Computed values

## AgAl$_3$Co$_2$(110) slab [No. 123], 4.0 Å film
DFT-LDA results
net moment: 0.21 μB per atom

## AsIrZr [No. 44], neutral Zr-site vacancy (16-fold site), 24-atom cell
GGA-PBEsol results
density of states within about 0.4 eV of the Fermi level: 0.528 states/eV per atom

## Al$_3$HfNi$_4$ [No. 166]
r²SCAN results
density of states within about 0.4 eV of the Fermi level: 0.504 states/eV per atom

## As$_2$InRbZn [No. 12], substitutional Cd impurity at the Zn site, 1 in 6
r²SCAN results
substitution energy: 0.18 eV

## Ag$_3$AsO$_4$ [No. 2], neutral Ag-site vacancy (site 1 of 4), 32-atom cell
r²SCAN results
calculated widest gap near the Fermi level: 0.580 eV
calculated gap between filled and empty levels: 0.000 eV
lab value: undoped Ag3AsO4 (P-43n): band gap = 1.6 eV (powder)

## B2 RuSi, substitutional As impurity at the Ru site, 1 in 16
r²SCAN results
substitution energy: 5.50 eV

## Mn2Ga3 [P4/m], Sn substituting for Ga (next to 8 Ga and 4 Mn), 1 in 18
PBEsol+DMFT results
largest lasting moment of a d shell in the paramagnet: 2.988 μB
largest instantaneous moment of a d shell: 3.270 μB

## Hf2N2Se [P63/mmc], (11-20) surface, 5.4 Å film
GGA-PBEsol results
calculated band gap: 1.20 eV

## La6RhCo2 [P-31m], (11-20) surface, 7.0 Å film
HISS results
density of states within about 0.2 eV of the Fermi level: 0.931 states/eV per atom

## Mo2AsS2 [P21/m], (010) surface, 9.5 Å film
r²SCAN results
surface energy: 1.21 J/m²

## Pb$_3$Yb, film with its surfaces parallel to the (111) planes, about 8 Å thick
r²SCAN results
density of states within about 0.2 eV of the Fermi level: 0.900 states/eV per atom

## GeMn$_2$Ta(110) slab [No. 225], 10.4 Å film
r²SCAN results
density of states within about 0.2 eV of the Fermi level: 0.481 states/eV per atom
spin polarisation near the Fermi level: -7.35 %
largest spin moment on one atom: 3.675 μB

## As$_3$TaW [No. 12]
r2SCAN+SOC results
remark: doubtful: it includes the strain energy of another functional's geometry
energy of formation: -0.25 eV per atom

## H$_2$MnO$_7$P$_2$ [No. 15], substitutional Cr impurity at the Mn site, 1 in 4
GGA-PBEsol results
net spin moment of the cell: 19 μB
largest spin moment on one atom: 4.248 μB

## As$_2$In$_6$NP$_3$ [No. 6], neutral In-site vacancy (site 5 of 6), 24-atom cell
HSE results
calculated widest gap near the Fermi level: 0.355 eV
calculated gap between filled and empty levels: 0.000 eV

## Au$_2$CrPd$_3$ [No. 10], substitutional Fe impurity at the Cr site, 1 in 4
GGA-PBEsol results
density of states within about 0.4 eV of the Fermi level: 0.897 states/eV per atom
spin polarisation near the Fermi level: -26.08 %
net spin moment of the cell: 0.658 μB
largest spin moment on one atom: 3.385 μB

## NbPtSe$_8$Sn$_2$ [No. 10]
SCAN+rVV10 results
density of states within about 0.4 eV of the Fermi level: 0.306 states/eV per atom

## PtSSe [No. 6], two-dimensional crystal, 2 layers
rev-vdW-DF2 results
ionization potential: 5.39 eV

## Pd$_4$Si [No. 43]
r²SCAN results
energy of formation: -0.42 eV per atom

## Bi4Ge3O12 [I-43d]
DD-r2SCANH results
calculated widest gap near the Fermi level: 5.929 eV
calculated gap between filled and empty levels: 5.929 eV
lab value: band gap = 4.1 eV (eulytite, 298 K, approximate)

## Rb2AgVSe4 [Fddd], (100) surface, 7.4 Å film
GGA-PBEsol results
surface energy: 0.76 J/m²

## CoCu$_7$ [No. 11]
MACE-MPA-0 (machine-learned potential) results
energy of formation: 0.07 eV per atom

## NiBiTe [Pmn21], Co substituting for Ni, 1 in 8
GGA-PBEsol results
density of states within about 0.4 eV of the Fermi level: 0.539 states/eV per atom

## NaGaTe2 [I-42d], Si substituting for Ga, 1 in 8
HSE results
calculated widest gap near the Fermi level: 1.361 eV
calculated gap between filled and empty levels: 0.450 eV
net spin moment of the cell: 1 μB
largest spin moment on one atom: 0.144 μB